Computed values

MgPdV2O6 (space group No. 1) by r²SCAN+U -> volume 11 Å³/atom
MgTiTe (space group No. 143) by r²SCAN+rVV10 -> volume 28 Å³/atom
Sm3YS4 (space group Pm-3m) by the Hubbard-I limit (on PBEsol, with multiplets scaled to measurement) -> height of the empty 4f level above the Fermi level 0.28 eV, valence of the lanthanide in the Hubbard-I limit 3
TiNb2S4 (space group No. 51) by HSE06 -> computed least direct gap 0.76 eV
NaMnO2 (space group P21/c) by r²SCAN+U -> spin polarisation of a current along its best direction 0.00 %, largest altermagnetic splitting 0.00 eV, mean altermagnetic splitting 0.000 eV, lead of the best altermagnetic order over the best other -0.2 meV per magnetic atom
ScMg2Si2 (space group No. 123) by r2SCAN -> net moment 0.0 μB/atom
ScC3Bi4 (space group No. 160) by r²SCAN+rVV10 -> density 8.14 g/cm³, energy above competing phases 63 meV/atom, cohesive energy 4.84 eV/atom, states at Fermi level 0.18 per eV per atom
CoNi6Ga (space group No. 123) by r2SCAN -> energy of formation -0.1 eV/atom
Ag6O(SeO3)2 (space group No. 166) by HSE06 -> computed least direct gap 2.49 eV, density 6.23 g/cm³, energy above competing phases 85 meV/atom
Ni2InSb3 (space group Imm2) by r²SCAN+rVV10 -> net moment 0.0 μB/atom
Pd6S (space group No. 163) by r2SCAN -> volume 15 Å³/atom
Ti3VRu8Ge4 (space group No. 221), double counting: fixed, bands: r2scan, kelvin: 600 by r²SCAN+DMFT at 600 K with a fixed double counting -> magnetic ions' share of the states at the poorer edge of the gap by DMFT, taken as 0 if there is no gap or a wide band sets it 0.00 %
NbPdS3 (space group No. 10) by r²SCAN+rVV10 -> volume 19 Å³/atom
SnMoN (space group No. 129) by r²SCAN+rVV10 -> volume 17 Å³/atom
2H-NbSe2 by r²SCAN+rVV10 -> exfoliation energy 22.6 meV/Å²
MnZrO3 (space group No. 185) by r²SCAN+U (remark: the magnetic order is undecided) -> largest atomic moment 4.08 μB, magnetisation 0.32 T, lead of parallel spins over the best other order -63 meV per magnetic atom